Within DFT-r2SCAN, BaCuBi in P63/mmc is found to have an atomic volume of 31 Å³/atom. As measured, BaCuBi (P63/mmc) has a volume of 30.43 Å³/atom (diffraction). Within r²SCAN+U, Sr5Cr4O9 in Amm2 is found to have an atomic volume of 14 Å³/atom.